Computed values

Crystal, Symmetry, Case, Method, Remark, Computed minimum direct energy gap [eV], lab value
lead chlorapatite (Pb₅(PO₄)₃Cl), -, -, PBE+D3, -, 3.59, -
monoclinic Na₂Zn₃(SeO₃)₄, "C2/c, No. 15", -, rev-vdW-DF2, -, 3.61, -
gamma-Ag2WO4, Fd-3m, -, BLYP, -, 1.70, "band gap = 3.21 eV (powder, diffuse reflectance)"
hexagonal Zn₂Mo₃O₈, "P6₃mc, No. 186", cell and ions relaxed in r2SCAN+U, r2SCAN0, -, 3.87, "smallest direct gap = 1.9 eV (single crystal, photoelectrochemical photocurrent spectrum)"
wurtzite-stannite copper cadmium germanium sulfide, -, r2SCAN-optimized structure, r2SCANh, -, 1.49, band gap = 2.05 eV (orthorhombic)
IrSb3, Im-3, on the r2SCAN structure, B3LYP, -, 0.87, -
orthorhombic yttrium orthoferrite, -, cell and ions relaxed in r2SCAN+U, G0W0@r2SCAN, -, 2.93, band gap = 2.6 eV (n-type)
iridarsenite (iridium diarsenide), "P2₁/c, No. 14", -, HSE, -, 1.63, -
rhombohedral chromium(III) oxide, "R3̄c, No. 167", cell and ions relaxed in r2SCAN+U, CAM-B3LYP, -, 8.00, "Cr2O3 (corundum, R-3c): smallest direct gap = 3.2 eV (film, 300 K, UV-Vis-IR absorption)"
livingstonite (HgSb₄S₈), -, lattice parameters and atomic positions from r2SCAN+rVV10, B3LYP, it relaxed far from the starting structure, 2.30, -
Cs2PdSe8, I41/acd, -, HSE06+D3, -, 2.09, -
orthorhombic Ag₂Nb(S₂)(P₂S₆), "Pnma, No. 62", -, LAK, -, 2.17, -
monoclinic KInS₂, "C2/c, No. 15", -, r2SCANh, -, 3.29, -
orthorhombic PbBi₂S₄, "Pnma, No. 62", -, AM05, it relaxed far from the starting structure, 1.22, -
Ba2BiInS5, Cmc21, -, rVV10, -, 1.55, -
orthorhombic lithium thioindate, -, -, HSE, -, 3.35, band gap = 3.54 eV (single crystal)